Simulation summary

SnAg2BaS4 (I222) by BEEF-vdW -> computed smallest valence-to-conduction band separation at the same k-point 1.25 eV
zirconium tin carbide MAX phase (P63/mmc) by optB88-vdW -> elastic modulus C33 237 GPa, elastic modulus C44 90.0 GPa, elastic modulus C66 79.4 GPa
rock-salt BaO (Fm-3m) by r2SCANh -> TO phonon wavenumber at the Brillouin zone centre 110 cm^-1; vs experiment: zone-centre TO phonon 132 cm⁻¹ (cubic)
LiNiPO4 (lithium nickel phosphate) (Pnma) by LDA (remark: the highest of several in any direction) -> LO phonon frequency at Γ 1135 cm^-1
defect chalcopyrite ZnGa2Se4 (I-4) by GGA-PBEsol -> mean atomic volume 23.5 Å³ per atom
ThSi (thorium monosilicide) (Pnma) by revPBE -> mean atomic volume 24.6 Å³ per atom; vs experiment: volume 24.08 Å³/atom (diffraction)
Na2MgC2O6 (R-3) by r2SCAN+rVV10 -> G_iso 43.1 GPa, polycrystalline Young's modulus E 110 GPa, isotropic Poisson's ratio 0.274, elastic modulus C11 193 GPa, elastic modulus C12 51.8 GPa, elastic modulus C13 38.8 GPa
Au2V (Cmcm) by HSE06+D3 (remark: in its own antiferromagnetic order) -> magnetization M 0.00 μ_B/atom